{"compound": "AgZnIn", "space_group": "No. 156", "system": "Mg(In), 1/9 substitution", "method": "DFT (r2SCAN)", "remark": "doubtful", "DOS within ~0.4 eV of E_F [states/eV per atom]": 0.283}
{"compound": "MnGa₄", "space_group": "No. 166", "system": "Si(Ga), 1/24 substitution", "method": "hybrid DFT (HSE06)", "DOS within ~0.4 eV of E_F [states/eV per atom]": 0.239, "total magnetic moment per cell [μ_B]": 0.000, "maximum atom-resolved spin moment [μ_B]": 2.962}
{"compound": "Mn₇CdO₁₂", "space_group": "No. 204", "system": "Cd(Mn)× (6-fold site), supercell of 40 atoms", "method": "DFT (r2SCAN)", "DOS within ~0.4 eV of E_F [states/eV per atom]": 0.115, "spin polarisation in the vicinity of the Fermi level [%]": 99.97, "total magnetic moment per cell [μ_B]": 49, "maximum atom-resolved spin moment [μ_B]": 3.478}
{"compound": "TaMo₃Se₈", "space_group": "No. 6", "system": "Bi(Mo) (site 3 of 3), 1/6 substitution", "method": "r²SCAN+rVV10", "DOS within ~0.4 eV of E_F [states/eV per atom]": 0.362}
{"compound": "Ru₃PtNi₃Ge₄", "space_group": "No. 156", "system": "Pt(Ni)× (site 2 of 3), supercell of 33 atoms", "method": "DFT (LDA)", "DOS within ~0.4 eV of E_F [states/eV per atom]": 0.723}
{"compound": "MnFe₂Ga₃", "space_group": "No. 65", "system": "Zn(Fe), 1/12 substitution", "method": "DFT-PBEsol", "DOS within ~0.4 eV of E_F [states/eV per atom]": 0.646, "spin polarisation in the vicinity of the Fermi level [%]": 0.80, "total magnetic moment per cell [μ_B]": 2.251, "maximum atom-resolved spin moment [μ_B]": 2.653}
{"compound": "L12 Fe₃Ge", "method": "HSE12s", "DOS within ~0.4 eV of E_F [states/eV per atom]": 0.353, "spin polarisation in the vicinity of the Fermi level [%]": -50.68, "maximum atom-resolved spin moment [μ_B]": 3.055, "experiment": "ordered moment 2.2 μB (for Fe, by magnetisation measurements)"}
{"compound": "V₂CrMn", "space_group": "No. 123", "system": "Zn(Mn), 1/8 substitution", "method": "DFT-PBEsol", "DOS within ~0.4 eV of E_F [states/eV per atom]": 0.708}
{"compound": "BaPt₄In₆", "space_group": "No. 187", "system": "Al(In) (12-fold site), 1/18 substitution", "method": "r²SCAN+SOC", "DOS within ~0.4 eV of E_F [states/eV per atom]": 0.345}
{"compound": "MgZrGa₆", "space_group": "No. 123", "system": "Mg(Ga)× (site 1 of 2), supercell of 32 atoms", "method": "r²SCAN+rVV10", "DOS within ~0.4 eV of E_F [states/eV per atom]": 0.332}
{"compound": "AgCu₄In", "space_group": "No. 216", "system": "Ag(Cu)×, supercell of 24 atoms", "method": "DFT-PBEsol", "DOS within ~0.4 eV of E_F [states/eV per atom]": 0.344}
{"compound": "rock salt HfC", "space_group": "No. 225", "method": "WC", "DOS within ~0.4 eV of E_F [states/eV per atom]": 0.153}